Computed values

When SnSSe (space group P3m1) is calculated with PBE+D3(BJ), the lattice constant a is 3.754 Å, the lattice constant c is 17.73 Å, the density is 5.289 g/cm³ and the mean distance to the nearest neighbour is 2.652 Å.
We ran PBEsol on an ultrathin sheet of Pt2Sn2S4Te3Se (remark: doubtful: the k-points may have missed a band edge, or a crossing of bands) and found that its electron affinity is 4.7 eV.
When the Li-Ag compound Li2Ag (space group P6/mmm) is calculated with PBEsol, the density of states within about 0.2 eV of the Fermi level is 0.342 states/eV per atom, the mean Fermi velocity is 7.846 10⁵ m/s, the shear modulus (Hill average) is 14.99 GPa, the Young's modulus (Hill average) is 39.67 GPa, the elastic constant C11 is 53.69 GPa and the elastic constant C12 is 26.27 GPa.
When WNi2Al (space group Fm-3m) is calculated with MACE-MPA-0 (machine-learned potential), the bulk modulus is 198 GPa.
We ran PBE on Sc2BeP2S (space group P-6m2) (pressure: 6 GPa) and found that its volume is 20 Å³/atom.
We ran GFN1-xTB (tight binding) on Al3GaP3As (space group Cm) (biaxial ε∥ = -1%, (001) plane) and found that its energy relative to the unstrained cell is 1.635 meV/atom and its mean in-plane stress, positive in tension is -1.228 GPa.
When NaCo4Sb12 (space group Im-3) is calculated with PET-OMat-S (machine-learned potential), the bulk modulus is 80 GPa.
We ran PBEsol on an ultrathin sheet of TaMoS4 (tantalum molybdenum sulfide) (+0.8% in-plane biaxial strain) and found that its density of states within about 0.2 eV of the Fermi level is 0.432 states/eV per atom, its energy relative to the unstrained cell is 1.602 meV/atom and its mean in-plane stress, positive in tension is 1.239 N/m.
When wüstite (iron monoxide) is calculated with r2SCAN, the density of states within about 0.2 eV of the Fermi level is 0.543 states/eV per atom, the mean Fermi velocity is 3.631 10⁵ m/s, the spin polarisation near the Fermi level is -100 % and the largest spin moment on one atom is 3.665 μB. In the lab, it shows an ordered moment of 4.03 μB (for Fe, for the composition Fe₀.₉₉O, at 8 K, by neutron diffraction, on a powder).
When NaLiAl2Se4 (space group P4/mmm) is calculated with PBE, the density is 4.215 g/cm³, the mean distance to the nearest neighbour is 2.629 Å, the lattice constant a is 5.473 Å, the lattice constant c is 5.258 Å and the mean distance from the Al site to its 6 nearest neighbours is 2.701 Å.
When the Fe-Pt-Ni compound Fe2PtNi (space group P2/m) is calculated with SCAN (remark: doubtful: it includes the strain energy of another functional's geometry), the energy of formation is -0.2 eV/atom.
We ran PBEsol on CsCu2Cl3 (cesium copper chloride) (space group Cmcm) (biaxial ε∥ = +3%, (001) plane) and found that its energy relative to the unstrained cell is 1.716 meV/atom and its mean in-plane stress, positive in tension is 0.492 GPa.
We ran PBEsol on MoTi3Si3Ge (space group Pm) (biaxial ε∥ = +2%, (001) plane) and found that its volume is 15 Å³/atom.
We ran PBE on MgCd2ZnSe4 (space group P3m1) and found that its theoretical band gap is 1.1 eV.
When the Mn-Co compound Mn3Co4 (space group R-3m) is calculated with PBEsol, the density of states within about 0.2 eV of the Fermi level is 1.570 states/eV per atom.
We ran r2SCAN on ZnCd3S3Se (space group Pm) (+1.5% [010] uniaxial strain) and found that its mean electron mass is 0.15 m_e.
We ran rev-vdW-DF2 on VCoN2Cl2 (space group P-6m2) and found that its volume is 15 Å³/atom.
When Co3NiSi8 (cobalt nickel silicide) (space group R-3m) is calculated with PBE, the lattice constant a is 3.794 Å, the lattice constant c is 37.26 Å, the density is 4.936 g/cm³, the mean distance to the nearest neighbour is 2.303 Å, the shortest distance from Ni to its first shell of neighbours is 2.337 Å and the longest distance from Ni to its first shell of neighbours is 2.384 Å.
We ran r2SCAN on orthorhombic NiLi2O2 and found that its density is 3.774 g/cm³, its mean distance to the nearest neighbour is 1.900 Å, its lattice constant a is 2.763 Å, its lattice constant b is 3.765 Å, its lattice constant c is 8.846 Å and its mean distance from the Ni site to its 4 nearest neighbours is 1.870 Å. When it is measured, a = 2.779, b = 3.743, c = 9.026 Å (diffraction, on the paper's own axes).
We ran r2SCAN on the Au-Cu-Sn compound AuCu3Sn4 (space group Pmma) (biaxial ε∥ = +2%, (001) plane) and found that its longest distance from Au to its first shell of neighbours is 2.930 Å and its strain normal to the (001) plane is -1.875 %.
When Sc3Al2N5 (scandium aluminum nitride) (space group C2/m) is calculated with r2SCAN, the lattice constant a is 10.19 Å, the lattice constant b is 3.080 Å, the lattice constant c is 7.528 Å, the density is 4.190 g/cm³, the mean distance to the nearest neighbour is 2.098 Å and the β of the conventional cell is 119.7 °.
We ran LDA on Al3Sb2As (space group P3m1) (remark: without LO-TO splitting) and found that its top optical phonon is 362 cm-1.
When Mg3PSb (space group P3m1) (at 6 GPa) is calculated with PBEsol, the change in volume is -9.033 %.
When hcp palladium (+2% (10-10) biaxial strain, out-of-plane dimension fixed) is calculated with PBE, the theoretical band gap is 0.0 eV. As measured, unstrained Pd (phase not stated) has a band gap of 0 eV (a metal, no gap).